We ran DFT-PBEsol on Ga3Al3As5P (space group P3m1) and found that its calculated VBM–CBM gap is 0.89 eV.

Experimentally, TeZn (F-43m) has a volume of 28.08 Å³/atom (diffraction). We ran DFT (LDA) on zinc blende TeZn and found that its V/N is 27.8 Å3/atom.